DFT results

formula & space group & system & theory & result & measured \\
\hline
La3Rh4Ge4 & Immm, no. 71 & - & r2SCAN & density 8.24 g/cm³; energy above competing phases -24 meV/atom; cohesive energy 5.45 eV/atom; states at Fermi level 0.48 per eV per atom & density = 8.32 g/cm³ (U3Ni4Si4 type) \\
orthorhombic perovskite GdRhO3 & - & - & r2SCAN & net magnetic moment 0.00 μB per atom & - \\
Sr2SiS4 & P21/m, no. 11 & - & r2SCANh & net magnetic moment 0.00 μB per atom & - \\
KLi4BaSb3 & P4/mmm, no. 123 & - & r2SCAN+rVV10 & density 4.16 g/cm³; energy above competing phases 58 meV/atom; cohesive energy 2.79 eV/atom & - \\
SrFe2O4 & P21/c, no. 14 & - & r2SCAN+U & shear modulus 32 GPa; Young's modulus 86 GPa & - \\
CaVF5 & C2/c, no. 15 & - & a study of an altermagnet's splitting in HSE06 (with r2SCAN+U's k-mesh correction) & mean altermagnetic splitting in HSE06 0.009 eV & - \\
L12 ZrIr3 & - & - & PBE & volume 15.7 Å³ per atom & volume = 15.33 Å³/atom (diffraction) \\
Ta3Ru2Ir5Cu10 & P4/mmm & no spin & PBE & volume 13.7 Å³ per atom & - \\
Tc2NCl5 & Cmcm, no. 63 & - & r2SCAN & density 3.64 g/cm³; energy above competing phases -9 meV/atom; cohesive energy 3.78 eV/atom; states at Fermi level 0.45 per eV per atom & - \\
Ba2HfS4 & I4/mmm, no. 139 & - & r2SCAN+rVV10 & density 5.06 g/cm³; energy above competing phases 1 meV/atom; cohesive energy 5.61 eV/atom & - \\
Na4P2S7 & Fmm2 & - & r2SCAN+rVV10 & density 2.18 g/cm³; energy above competing phases 12 meV/atom; cohesive energy 3.47 eV/atom & - \\
CuMnSeI & I212121, no. 24 & - & r2SCAN & largest atomic moment 4.21 μB; magnetisation 0.00 T; lead of parallel spins over the best other order -72 meV per magnetic atom & - \\
LaMnNi4 & P6/mmm, no. 191 & - & PBE & density 7.94 g/cm³; energy above competing phases 29 meV/atom; cohesive energy 4.76 eV/atom; states at Fermi level 0.80 per eV per atom & - \\
sodium ferrate & Cmcm, no. 63 & - & r2SCAN & density 2.94 g/cm³; energy above competing phases -6 meV/atom; cohesive energy 4.07 eV/atom & - \\
Li2V5F12 & P2, no. 3 & - & PBE & density 3.77 g/cm³; energy above competing phases 120 meV/atom; cohesive energy 4.86 eV/atom & - \\
ytterbium arsenide & Fm-3m, no. 225 & - & r2SCAN & formation energy -1.40 eV per atom & formation enthalpy = -61.8 kcal/mol (NaCl structure) \\